DFT results

AlPGeS (P3m1), on the lattice of AlPSiS
functional: HSE06+D3
remark: without LO-TO splitting
highest optical phonon frequency at Γ: 473 cm^-1

GaNi<sub>2</sub>Si (P4/mmm)
functional: LDA
N(E) within ~0.2 eV of E<sub>F</sub>: 0.232 states/eV per atom
average v<sub>F</sub>: 7.892 10⁵ m/s

elpasolite-type AlNaCs<sub>2</sub>F<sub>6</sub>, -1% biaxial strain in the (001) plane
functional: HSE06
V/N: 16.2 Å³ per atom
lab value: unstrained AlNaCs2F6 (R-3m): volume = 16.42 Å³/atom (diffraction)

Hf3ZnAl2 (P4/mmm)
functional: AM05
N(E) within ~0.2 eV of E<sub>F</sub>: 0.809 states/eV per atom

Cu<sub>2</sub>ThSr<sub>2</sub>S<sub>5</sub> (C2/m)
functional: HISS+SOC
remark: without LO-TO splitting
highest optical phonon frequency at Γ: 339 cm^-1

Cu2HgPbSe2Te2 (Fmm2)
functional: HSE06
calculated band-gap energy: 0.00 eV

Mg2CdO3 (P4/nmm)
functional: PBEsol
V/N: 10.8 Å³ per atom

Nb<sub>2</sub>Se<sub>5</sub> (C2/c)
functional: r2SCAN
V/N: 25.2 Å³ per atom

RhTeS<sub>2</sub> (C2/m)
functional: HISS
N(E) within ~0.2 eV of E<sub>F</sub>: 0.234 states/eV per atom
average v<sub>F</sub>: 7.543 10⁵ m/s
modulus of rigidity (Hill average): 15.24 GPa
E<sub>VRH</sub>: 43.63 GPa
Poisson's ratio (Voigt–Reuss–Hill average): 0.431
aggregate compressional wave velocity V<sub>P</sub>: 4.627 km/s

In<sub>4</sub>Co<sub>2</sub>Fe (I4/mmm)
functional: r2SCAN
remark: doubtful
enthalpy of formation: 0.21 eV per atom

Al<sub>2</sub>Ru (I4/mmm)
functional: r2SCAN
enthalpy of formation: -0.76 eV per atom

Mo<sub>2</sub>AgLaO<sub>8</sub> (I-4), -1.5% biaxial strain in the (001) plane
functional: r2SCAN
elastic strain energy: 2.932 meV/atom
mean in-plane stress (negative in compression): -2.300 GPa

GaSc<sub>2</sub>YC (P4/mmm)
functional: PBEsol
V/N: 19.0 Å³ per atom

WMoSe<sub>2</sub>Te<sub>2</sub> (P3m1)
functional: HSE06
calculated band-gap energy: 1.19 eV

LiO<sub>2</sub>Cl (Cmcm), at 2 GPa
functional: r2SCAN+D3(BJ)
calculated direct band gap: 3.613 eV

ZnRb<sub>2</sub>SiTe<sub>4</sub> (I-42m)
functional: PBEsol
lowest optical phonon frequency at Γ (imaginary shown as negative): 43.00 cm^-1

Ti2WNi (Fm-3m), +0.5% uniaxial strain along [001]
functional: PBEsol
V/N: 14.2 Å³ per atom

VFeO<sub>4</sub> (F222)
functional: PBEsol
enthalpy of formation: -1.84 eV per atom
lab value: VFeO4 (P-1): formation enthalpy = -277.72 kcal/mol (298 K)

MoO<sub>3</sub> (P6<sub>3</sub>)
functional: PET-OMat-S (machine-learned potential)
V/N: 12.5 Å³ per atom
lab value: MoO3 (Pnma): volume = 12.68 Å³/atom (diffraction)

GaBr<sub>2</sub>I (P6<sub>3</sub>/mmc), -0.5% biaxial strain in the (11-20) plane
functional: HISS
calculated band-gap energy: 2.13 eV

MgCs<sub>2</sub>H<sub>4</sub> (I4/mmm)
functional: HSE06
lowest optical phonon frequency at Γ (imaginary shown as negative): 60.63 cm^-1

Nb4Mn (I4/m)
functional: PET-OMat-S (machine-learned potential)
bulk modulus B: 178 GPa

MgLiTeI (R3m)
functional: LDA
lowest optical phonon frequency at Γ (imaginary shown as negative): 31.49 cm^-1

KCsH<sub>2</sub>I<sub>4</sub> (I422)
functional: LDA
Debye characteristic temperature from elastic data: 104.4 K

AlGaSc<sub>2</sub>N<sub>4</sub> (P3m1)
functional: PET-OMAD-S (machine-learned potential)
V/N: 12.5 Å³ per atom

MnHf<sub>2</sub> (I4/mmm)
functional: r2SCAN
remark: without LO-TO splitting
highest optical phonon frequency at Γ: 202 cm^-1

IrFeLaSi<sub>2</sub> (I-4m2)
functional: SCAN
N(E) within ~0.2 eV of E<sub>F</sub>: 0.480 states/eV per atom

LiZrIrSn (F-43m)
functional: r2SCAN
enthalpy of formation: -0.88 eV per atom

Ca2Co2BSi (Immm), -2% biaxial strain in the (100) plane
functional: LDA
V/N: 16.5 Å³ per atom

tetragonal perovskite RuSrO<sub>3</sub> (I4/mcm), -1% uniaxial strain along [001]
functional: PBEsol+DMFT
highest long-lived on-site d-electron moment in the paramagnetic (PM) phase: 1.175 μB
max. instantaneous d moment: 1.832 μB
quasiparticle mass enhancement factor m*/m<sub>b</sub>: 2.514

Bi<sub>2</sub>Sc<sub>6</sub>PS<sub>3</sub> (C2/m)
functional: r2SCAN
mass density: 5.388 g cm⁻³
average nearest-neighbor distance ⟨d<sub>NN</sub>⟩: 2.670 Å
unit-cell edge length a: 6.782 Å
lattice parameter b: 11.70 Å
lattice parameter c: 6.725 Å
β (conventional cell): 109.7 degrees

Mg3ZnZr4Rh4 (I4mm)
functional: PBEsol
aggregate compressional wave velocity V<sub>P</sub>: 4.955 km/s
speed of sound (shear waves, polycrystal): 2.778 km/s
Debye characteristic temperature from elastic data: 356.5 K